Calculated properties

wurtzite ZnS (P63mc), +2% biaxial strain in the (10-10) plane; M06-2X; calculated band gap: 5.9 eV; vs measured: unstrained ZnS (2H, P63mc): band gap = 3.91 eV (2 K, gap at Gamma)
AgCuZnSiSe₄ (I4̄, No. 82); HSE06 hybrid DFT; calculated band gap: 1.9 eV
calcite (calcium carbonate); SCAN+rVV10; calculated band gap: 5.7 eV
Ta2Nb2Pt (Cm); optB88-vdW; calculated band gap: 0.0 eV
CoPt₄Ni (P4/mmm, No. 123), +2.25% uniaxial strain along [100]; r2SCAN meta-GGA; calculated band gap: 0.0 eV
CsKBr2 (R-3m); r2SCAN+SOC; calculated band gap: 4.7 eV
ordered Cs₀.₅Rb₀.₅LiZnS₂ (C2, No. 5); r2SCAN meta-GGA; calculated band gap: 3.4 eV
AuBiTe2 (R-3m); HSE06 hybrid DFT; calculated band gap: 0.0 eV
ordered Sc₀.₂₅Ga₀.₂₅Al₀.₅N (P3m1, No. 156), -1% uniaxial strain along [0001]; HSE06 hybrid DFT; calculated band gap: 4.2 eV
ordered Al₁.₅Ga₀.₅O₃ (Cm, No. 8); DD-r2SCANH; calculated band gap: 7.5 eV; vs measured: Al1.5Ga0.5O3 (alloy, R-3c): band gap = 7.88 eV (film, XPS energy-loss onset)
CaSnO3 (C2/m); r2SCAN meta-GGA; calculated band gap: 3.0 eV; vs measured: CaSnO3 (Pnma): optical gap = 4.44 eV (at an unstated temperature)
YHfPt₄Ga₂ (P6̄m2, No. 187); MS2; calculated band gap: 0.0 eV
NbAsP (C2/m); HSE06 hybrid DFT; calculated band gap: 0.0 eV
CdBe3S3Se (Pmm2), +1.5% uniaxial strain along [100]; DD-RSH-CAM; calculated band gap: 4.2 eV
Co₂SbAsS₂ (P2₁, No. 4), +1% uniaxial strain along [001]; HSE06 hybrid DFT; calculated band gap: 1.5 eV
V₂Ni (C2/m, No. 12); HSE06 hybrid DFT; calculated band gap: 0.0 eV
AgMgAlTe₃ (Cm, No. 8); DFT (PBEsol); calculated band gap: 0.8 eV
Pt2Mo-type VNi2 (Immm), -2.4% biaxial strain in the (001) plane; HSE06 hybrid DFT; calculated band gap: 0.0 eV
Bi4O2S2TeSe (Cm); optB86b-vdW; calculated band gap: 0.7 eV
NaAgN2O6 (R-3); DFT-LDA; calculated band gap: 2.0 eV
Co2RhNi3Mg6 (Immm); DFT-LDA; calculated band gap: 0.0 eV
CsClF2 (C2/m); r2SCAN0; calculated band gap: 6.7 eV
BaAl₂C₂ (P3̄m1, No. 164); HSE06 hybrid DFT (remark: doubtful); calculated band gap: 0.3 eV
CsK₂OCl (P4/mbm, No. 127), on the lattice of RbK2OCl; LDA (VWN); calculated band gap: 0.4 eV
Ba₄SbI₂Cl₃ (Cm, No. 8); revTPSS; calculated band gap: 1.4 eV
GaBAsSb (Pmm2, No. 25), at 6 GPa; DFT (PBEsol); calculated band gap: 0.0 eV
Ba₅Sb₂OS (P4/mmm, No. 123); DD-RSH-CAM; calculated band gap: 1.4 eV
Mg2CoSn (P63/mmc); DFT (PBEsol); calculated band gap: 0.0 eV
ordered In₀.₂Al₀.₈Sb (Imm2, No. 44); r2SCANh; calculated band gap: 1.8 eV
Ru3Pd3Ge2Si (Amm2); OFR2; calculated band gap: 0.0 eV
Cs2RbBr3 (P-3m1); DFT (PBEsol); calculated band gap: 4.3 eV
ordered Mg₀.₂₅Zn₀.₇₅Se₀.₅Te₀.₅ (P3m1, No. 156), -3.6% biaxial strain in the (0001) plane; vdW-DF-cx; calculated band gap: 0.6 eV